How well do first-principles methods describe NaCuO2 (C2/m)?

Volume: calculated: PBEsol+U 11.23 Å³/atom; r2SCAN+U+rVV10 11.06 Å³/atom; HSEsol 11.09 Å³/atom; r2SCAN meta-GGA 11.38 Å³/atom; r2SCAN+D3(BJ)-ATM 11.17 Å³/atom; MACE-MPA-0 (machine-learned potential) 12.32 Å³/atom; DFT (PBE) 12.2 Å³/atom; DFT (PBEsol) 11.55 Å³/atom; r2SCANh 11.24 Å³/atom; HSE06 hybrid DFT 11.55 Å³/atom; the RPA on the volume (on PBEsol's orbitals) 11.53 Å³/atom; DFT-LDA 10.84 Å³/atom; PET-OMAD-S (machine-learned potential) 11.62 Å³/atom; r2SCAN+rVV10 11.12 Å³/atom | measured: 11.44 Å³/atom (diffraction); 11.45 Å³/atom (diffraction)